DFT results

NiPtSi in P-62m | DFT (r2SCAN) | bulk modulus 229 GPa
K4BeP2 in R-3m | DFT (r2SCAN) | shear modulus 9 GPa | Young's modulus 23 GPa
Ca24Sn3XeO32 in P4/mmm | r²SCANh | magnetic moment 0.0 μB/atom
SrSc5Ru4 in P4/nmm | DFT (r2SCAN) | density 5.28 g/cm³ | energy above competing phases 49 meV/atom | cohesive energy 5.17 eV/atom | states at Fermi level 0.68 per eV per atom
ordered Ge0.2Si0.8C in I-4, ion: Cu, by: interstitial, directions: 1 | a learned potential (on structures that it relaxed and DFT didn't) | migration barrier for interstitial Cu along the easiest path, by a learned potential 1.76 eV
RuPdAl2 in Pmma, (001) slab, sites: 2 | the study of adsorption in the RPA (on RPBE's orbitals and structures) | energy of H on one atom less that at its best other site, in the RPA 0.28 eV | energy of CO on one atom less that at its best other site, in the RPA -0.28 eV
ScPt5Si in P4/mmm, (112) slab | DFT (r2SCAN) | work function 5.1 eV
KGe3P3 in C2/m | hybrid DFT (HSE06) | computed least direct gap 1.66 eV
D023-ZrGa3, (112) slab | DFT (r2SCAN) | work function 4.2 eV
NaNbO3 in P-1 | DFT (r2SCAN) | formation energy -2.7 eV/atom [measured: NaNbO3 (orthorhombic perovskite, Pbcm): formation enthalpy -1299 kJ/mol (powder, 298 K, oxide melt solution calorimetry with thermochemical cycle)]
ordered Rb0.5Li0.5ScO2 in P6_3/mmc | G0W0@r²SCAN | computed band gap by G0W0 6.13 eV
Ca6As2Se3 in C2/m | DFT (r2SCAN) | volume 30 Å³/atom
SrRu2Sb2 in I4/mmm | DFT (r2SCAN) | magnetic moment 0.0 μB/atom
AgMn2InTe4 in I-42m | r²SCAN+rVV10 | largest atomic moment 4.32 μB | magnetisation 0.00 T | lead of parallel spins over the best other order -67 meV per magnetic atom
Cs8K4La4H3F21 in P-1 | DFT (r2SCAN) | formation energy -3.1 eV/atom
scandium(III) oxide (Sc2O3) in Pnma, spin-restricted | DFT (r2SCAN) | computed band gap 4.6 eV [measured: Sc2O3 (Ia-3): band gap 6.3 eV]